Simulation summary

We ran r²SCAN on intermetallic YCd3 (Fm-3m) (external pressure of 3 GPa) and found that its calculated electronic band gap is 0.0 eV.

When 6H-silicon carbide (P63mc) (initially P63mc) is calculated with non-SCC DFTB (tight binding), the E − E(R3m) is -0.35 meV/atom.

When strontium bismuth oxide (Sr2Bi2O5) (P21/c) (constrained to the Ba2Bi2O5 lattice) is calculated with HSE06@PBE, the calculated minimum vertical band gap is 3.215 eV.

When InTlSSe (P4/mmm) (under biaxial strain of +3.6% in the (100) plane) is calculated with PW91, the mean atomic volume is 27 Å3/atom.

We ran PBEsol on intermetallic Ti2CoCu (P4/mmm) (under +4.5% shear between [100] and [001]) and found that its mean NN distance is 2.516 Å, its minimum distance from Cu to its nearest neighbors is 2.613 Å and its first-shell Cu bond distance (max.) is 3.110 Å.

We ran HSE06 on a sheet of BiSb3Te6 (+1% biaxial strain in its plane) and found that its calculated minimum vertical band gap is 1.254 eV.

We ran r²SCAN on h-MgO (P63/mmc) (at 16 GPa) and found that its lowest optical phonon frequency at Γ (imaginary shown as negative) is 314.0 1/cm.

When beta-quartz germanium dioxide is calculated with rigid-ion Morse (force field), the mean atomic volume is 17 Å3/atom. As measured, GeO2 (P42/mnm) has a volume of 9.26 Å³/atom (diffraction).